Computed values

Calculations on KBiO3 (space group R-3c) with DFT (PBE) yield a ρ_calc of 6.393 g/cm³, an average distance from each atom to its closest neighbor of 2.261 angstrom, an a-axis length of 6.049 angstrom, a lattice constant c of 14.56 angstrom and an average of the 3 shortest interatomic distances from the K site of 2.704 angstrom.
With EAM (force field), we obtain for WPt3 (space group I4/mmm) (biaxially strained by -0.75% in the (001) plane) (remark: without LO-TO splitting) a highest optical phonon frequency at Γ of 154 cm-1.
Calculations on ordered Sn0.5Ge0.5 (space group P63mc) (biaxially strained by -1.2% in the (11-20) plane) with GFN1-xTB (tight binding) yield a mean atomic volume of 27.9 Å³/atom.
Calculations on ordered Ga0.2Al0.8P (space group Imm2) (-0.5% uniaxial strain parallel to [010]) with LAK yield a harmonic average of the effective mass of holes over crystal directions of 0.364 m₀.
With DFT (PBE), we obtain for a nanosheet of GaSbTe3 (remark: doubtful) a workfunction of 4.79 eV.
Experimentally, unstrained AlF3 (R-3c) has a volume of 10.92 Å³/atom (diffraction). Calculations on cubic AlF3 (biaxially strained by -1% in the (001) plane) with WC yield a mean atomic volume of 11.7 Å³/atom.
Calculations on W4Cr (space group R-3m) with DFT (PBEsol) yield an average DOS within approximately ±0.2 eV of the Fermi level of 0.548 states/eV per atom.
With MACE-MPA-0 (machine-learned potential), we obtain for Mo4GaAlC2 (space group P-6m2) a formation enthalpy of -0.18 eV atom⁻¹.
In experiments on LuTaO4 (P2/c), the volume is 11.92 Å³/atom (diffraction). With optB88-vdW, we obtain for LuTaO4 (space group P-4m2) a mean atomic volume of 11.2 Å³/atom.
With PET-MAD-S 1.6 (machine-learned potential), we obtain for KY2AgO4 (space group C2/m) (biaxially strained by -1.6% in the (010) plane) a strain energy of 4.611 meV per atom and a mean biaxial stress (tension positive) of -3.056 GPa.
Experimentally, unstrained MgSiO3 (enstatite, Pbca) has a band gap of 8.8 eV (300 K, normal-incidence specular reflectance). With HSE06@PBE, we obtain for HT-clinoenstatite MgSiO3 (biaxially strained by -1% in the (010) plane) a computed lowest direct bandgap of 6.601 eV.
In the lab, unstrained Si3N4 (amorphous) shows a band gap of 5.0 eV (298 K). With DFT-LDA, we obtain for beta-Si3N4 ((0001) in-plane biaxial strain of +2.4%, no out-of-plane cell relaxation) a computed electronic band gap of 4.17 eV.